DFT results

formula, symmetry, theory, V/N [A^3/atom], lab value
HfGe2, "Cmcm, No. 63", r2SCAN, 18, volume = 18.03 Å³/atom (diffraction)